First-principles data

Ga2SeTe2 (Imm2, no. 44) by HSE06+D3 => calculated band gap 1.74 eV [measured: Ga2SeTe2 (defect zincblende with ordered vacancy planes, F-43m): band gap 1.22 eV (optical transmission and reflectance)]
Ba2ClP (Fd-3m, no. 227) by HSE06 => calculated band gap 1.79 eV
AuBaBe (P63/mmc, no. 194) by r2SCAN+rVV10 => calculated band gap 0.00 eV
TaS2I2 (P-1) by HSE06 => calculated band gap 2.23 eV
AlO3Y (R-3c, no. 167) by GW (G0W0@r2SCAN) => calculated band gap 7.73 eV
kyanite-type Al2GeO5 (P-1) by HSE06 => calculated band gap 6.04 eV
BeN2Si (Pna21, no. 33) by DD-r2SCANH => calculated band gap 7.72 eV
BPS4 (I-4, no. 82) by GW (G0W0@r2SCAN) => calculated band gap 3.85 eV [measured: BPS4 (alloy, Ibam): band gap 3.3 eV (UV-vis-NIR spectroscopy)]
ilmenite-type Cl3MgNa by HSE06 => calculated band gap 6.81 eV
In2O2(CO3) (Cm) by r2SCAN => calculated band gap 1.63 eV
chalcopyrite As2CdSi by evGW0 => calculated band gap 1.55 eV [measured: band gap 1.55 eV (chalcopyrite)]
LiO3Sb (Pnna, no. 52) by HSE06 => calculated band gap 4.28 eV
Li3AgTe2 (Pn-3m) by HSE06 => calculated band gap 1.83 eV
chalcopyrite AlCuTe2 by HSE06 => calculated band gap 2.27 eV [measured: band gap 2.06 eV (chalcopyrite, 300 K)]
YCuSn (P63mc) by r2SCAN => calculated band gap 0.00 eV
KPbBiF6 (P-6) by r2SCANh => calculated band gap 5.77 eV